Computed values

| Formula | Symmetry | Case | lab value | Theory | Remark | Result |
|---|---|---|---|---|---|---|
| wurtzite GaAs | - | - | GaAs (F-43m): hole mass 0.5 m_e (averaged) | r2SCAN | - | hole effective mass (harmonic mean over directions) 0.140 m₀; median of the energy distribution of optical transitions 4.151 eV |
| intermetallic Lu4ScTl5 | P4/mmm | - | - | r2SCAN | - | ΔEf -0.32 eV atom⁻¹ |
| NiGaF6 | R-3 | spins alternating (10-10) planes | - | PBEsol | - | density ρ 4.512 g/cm^3; mean distance to the closest neighbouring atom 1.847 Å |
| V2Ir3Hg | P4/mmm | - | - | vdW-DF3-opt1 | doubtful: it includes the strain energy of another functional's geometry | ΔEf -0.27 eV atom⁻¹ |
| Hf2NiSi2 | C2/m | - | - | LDA | doubtful: it includes the strain energy of another functional's geometry | ΔEf -0.94 eV atom⁻¹ |
| intermetallic V8CrW3 | C2/m | - | - | HSE06 | - | density of states within about 0.4 eV of the Fermi energy 0.880 states/eV per atom |
| C2H6Cd | P21/c | at 6 GPa | C2H6Cd (P21/c) at ambient pressure: volume 11.16 Å³/atom (150 K, diffraction) | PET-OMAD-S+D3(BJ) (machine-learned potential) | doubtful: it relaxed to a cell whose proportions differ from the given one's by over 8% | atomic volume 7.3 Å3/atom |
| rock salt InN | - | - | InN (P63mc): volume 15.39 Å³/atom (diffraction) | HSE06 | - | atomic volume 12.5 Å3/atom |